Rb2PdC2 [P-3m1] by r2SCAN meta-GGA => calculated Eg 1.73 eV; vs measured: optical gap 2.77 eV (at the absorption edge's inflection point, at an unstated temperature, by diffuse reflectance, on a powder)
rubidium hexafluorocobaltate(III) (Rb3CoF6) [C2/m] by r2SCAN+U => average volume per atom 18.2 Å³/atom
LiMnO2 [P21/c] by r2SCAN+U+rVV10 => heat of formation -2.18 eV atom⁻¹; vs measured: LiMnO2 (Pmmn): formation enthalpy -839.4 kJ/mol (powder, 300 K)
NaAcPb2 [Fm-3m] by r2SCAN+rVV10 => total magnetic moment per atom 0.00 μB per atom
Mg5PbBi2 [P-3m1], compare: mixture by DFT-LDA => LDA equilibrium volume 26.85 Å³/atom, LDA-calculated formation enthalpy ΔHf at 0 K -0.180 eV atom⁻¹
RbBi2CuTeSe3 [Cmcm] by r2SCAN+rVV10 => average volume per atom 29.2 Å³/atom
PrNiO3 [P21/c] by HSE06 hybrid DFT => heat of formation -2.30 eV atom⁻¹
ordered VSb0.5P0.5 [Cmcm] by r2SCAN meta-GGA => mass per unit volume 6.18 g/cm³, decomposition energy (negative if stable) 169 meV per atom, cohesive energy of the solid 4.31 eV atom⁻¹, DOS at the Fermi level 0.34 per eV per atom
PBr3Cl14 [R3] by r2SCAN+D4 => heat of formation -0.36 eV atom⁻¹
HgZnTe2 [I-42d] by r2SCAN meta-GGA => total magnetic moment per atom 0.00 μB per atom
MgAgAs-type LuAuSn by r2SCAN+rVV10 => shear modulus μ 51 GPa, modulus of elasticity 132 GPa
AgCoF8 [C2/m] by r2SCAN+U => mass per unit volume 4.10 g/cm³, decomposition energy (negative if stable) 31 meV per atom